First-principles data

Formula, Space group, Case, Functional, Remark, Result, expt.
LiNaTe, Pnma, -, PET-OMat-S (machine-learned potential), -, mean atomic volume 24.8 Å^3/atom, volume 25.07 Å³/atom (diffraction)
Zn₂CdMgTe₄, Cm, (001) plane strained biaxially by -0.75%, PBEsol, -, mean atomic volume 30.3 Å^3/atom, -
Bi₂Te₂Se, -, "sheet, strained +0.8% along both in-plane axes", PBEsol, -, EA 4.72 eV, -
NbAlLu₄O₁₀, Cc, (001) plane strained biaxially by +1.5%, r²SCAN+D3(BJ), doubtful: the result may have an error that comes from the set-up or the analysis, effective mass of electrons 1.56 m0, -
SrSiSb, R3, -, PBEsol, -, mean atomic volume 29.1 Å^3/atom, -
Zn₂NiMnTe₄, Pmm2, (001) plane strained biaxially by -2%, PBEsol, doubtful, max. atomic spin moment ms 3.884 Bohr magnetons, -
GaCuMg₄O₆, P2/m, P = 4 GPa, HSE06, -, calculated electronic band gap 2.17 eV, -
CdHgSTe, Pmm2, -, PBE, -, lowest Γ-point phonon frequency excluding acoustic modes (imaginary reported as negative) 12.86 1/cm, -
HfPdO₃, R3̄, -, PBE, without LO-TO splitting, ω_max(Γ) 589 1/cm, -
ordered Hf₀.₅Zr₀.₅O₂, Cmmm, -, PW91, -, mean atomic volume 12.9 Å^3/atom, -
ordered Cd₀.₇₅Zn₀.₂₅Te, Cm, (001) plane strained biaxially by -3%, HSE06@PBE, -, calculated electronic band gap 1.44 eV, -
VNaO₂, C2/m, -, vdW-DF2, -, max. atomic spin moment ms 1.596 Bohr magnetons, "ordered moment 0.98 μB (powder, for V)"